Calculated properties

Compound & Space group & Case & Functional & Remark & Result & lab value \\
\hline
PdCu$_2$Al & P4/mmm & - & LAK & doubtful: it includes the strain energy of another functional's geometry & E$_f$ -0.33 eV/atom & - \\
Ca$_4$GeTe$_2$S$_3$ & C2 & -1.6% uniaxial strain along [100] & SevenNet-l3i5 (machine-learned potential) & - & total energy per atom referenced to zero strain 1.402 meV atom⁻¹; σ$_{uniaxial}$ (tensile > 0) -1.044 GPa & - \\
PbMnZnF$_6$ & P312 & - & WC & - & E$_f$ -2.24 eV/atom & - \\
AgGaSe2O8 & C2/m & - & DFT-HSE06 & - & E$_f$ -0.85 eV/atom & - \\
Ti5SSe5Te4 & P3m1 & - & vdW-DF-C09 & - & calculated bandgap energy 0.00 eV & - \\
BaCdBiBr & P4/nmm & - & vdW-DF-C09 & - & bulk modulus B$_0$ 36 GPa & - \\
NpPd$_5$Al$_2$ & I4/mmm & - & DFT-HSE06 & not the ground state & N(E) within ~0.2 eV of E$_F$ 0.325 states/eV per atom; spin polarisation near the Fermi level 42.42 %; highest spin magnetic moment among all atomic sites 3.158 μ_B & - \\
Sr$_2$ScAuO$_6$ & Fm-3m & at 9 GPa & SCAN & - & calculated direct gap E$_g$,dir 2.324 eV & - \\
MoVPt$_2$Se$_8$ & P2 & - & MS-B86bl & - & N(E) within ~0.4 eV of E$_F$ 0.299 states/eV per atom; spin polarisation near the Fermi level -32.48 %; highest spin magnetic moment among all atomic sites 1.517 μ_B & - \\
C$_2$H$_2$Cl$_4$ & P2$_1$/c & - & HISS & doubtful & electron band mass 1.37 m_e & - \\
Lu$_4$AuCu$_2$Ga & R-3m & - & DFT-PBEsol & - & elastic tensor component C$_{33}$ 155.0 GPa; elastic tensor component C$_{44}$ 36.12 GPa; isotropic Poisson ratio (VRH) 0.313; aggregate compressional wave velocity V$_P$ 3.519 km s⁻¹; transverse acoustic velocity v$_T$ in polycrystalline form 1.836 km s⁻¹; Debye temperature Θ$_D$ from the average sound velocity 226.2 K & - \\
TiSnPtS$_6$ & R3 & +1% biaxial strain in the (0001) plane & rev-vdW-DF2 & - & electron band mass 1.13 m_e & - \\
HgCd$_5$S$_4$Te$_2$ & P3m1 & - & DFT-PBEsol & - & cell volume per atom 27.8 Å³/atom & - \\
TiNiAl$_4$ & F222 & - & MS1 & - & N(E) within ~0.2 eV of E$_F$ 0.725 states/eV per atom & - \\
SrZrSbPO$_8$ & Cm & - & WC & - & electron band mass 0.87 m_e & - \\
CuPtNiGa & P4/nmm & - & DFT-HSE06 & - & E$_f$ -0.34 eV/atom & - \\
TiZrTaSe$_6$ & P3m1 & -1.5% biaxial strain in the (0001) plane & rVV10 & - & cell volume per atom 23.2 Å³/atom & - \\
SnGeBi4Se8 & - & sheet, +1% biaxial strain in its plane & mTASK & doubtful & VBM depth below vacuum 5.79 eV & - \\
WTiSi$_2$C$_4$ & P3m1 & P3m1 order with 40% unlike pairs & rSCAN & doubtful: the average over energy may be far from the value at the Fermi level itself, and can even change the other way & N(E) within ~0.4 eV of E$_F$ 0.252 states/eV per atom & - \\
SbSe$_2$ & P-3m1 & - & TASK & - & calculated bandgap energy 0.00 eV & - \\
MgLa$_2$O$_4$ & Cmce & - & DFT-r2SCAN & - & E$_f$ -3.52 eV/atom & - \\
B8 AlAs & - & -2% biaxial strain in the (0001) plane & DFT-PBEsol & - & N(E) within ~0.2 eV of E$_F$ 0.231 states/eV per atom; average Fermi velocity 6.228 10⁵ m/s; mean biaxial stress (tension positive) -3.327 GPa & - \\
y-Y$_2$Si$_2$O$_7$ & - & - & EV93 & - & electron band mass 0.55 m_e & - \\
Fe4PtPd2Ni3 & P4mm & - & DFT-HSE06 & - & calculated bandgap energy 0.00 eV & - \\
Co$_4$Ni & Immm & - & EAM (force field) & - & cell volume per atom 11.6 Å³/atom & - \\
Pb5Se5Te & C2/m & - & WC & - & calculated bandgap energy 0.00 eV & - \\
Mg$_2$CdZnTe$_4$ & Pmm2 & - & DFT-PBEsol & - & calculated bandgap energy 1.44 eV & - \\
Ta4AuC2As & P-6m2 & -0.8% biaxial strain in the (0001) plane & TM & - & cell volume per atom 14.2 Å³/atom & - \\
Mn$_3$N$_2$ & I4/mmm & +2% biaxial strain in the (001) plane & r2SCAN+SOC & not the ground state & N(E) within ~0.2 eV of E$_F$ 0.515 states/eV per atom; highest spin magnetic moment among all atomic sites 3.140 μ_B; largest absolute orbital contribution to an atom's magnetic moment 0.009 μ_B & unstrained Mn3N2 (I4/mmm): ordered moment = 3.4 μB (for Mn, 11 K, neutron powder diffraction) \\
Cs3Na6SbAs2O12 & I222 & - & DFT-r2SCAN & - & a-axis length 5.921 Å; unit-cell parameter b 7.868 Å; c lattice constant 17.76 Å; D$_{calc}$ 4.014 g/cc; nearest-neighbor distance averaged over all atoms 2.066 Å; min. As–1NN distance 1.710 Å & - \\
TaS$_2$ & R3m & at 6 GPa & LDA (VWN) & - & N(E) within ~0.2 eV of E$_F$ 0.750 states/eV per atom; average Fermi velocity 2.939 10⁵ m/s & - \\
O3-NaScO$_2$ & - & +6.75% shear strain between [0001] and [1-100] & DD-RSH-CAM & - & calculated bandgap energy 7.55 eV & - \\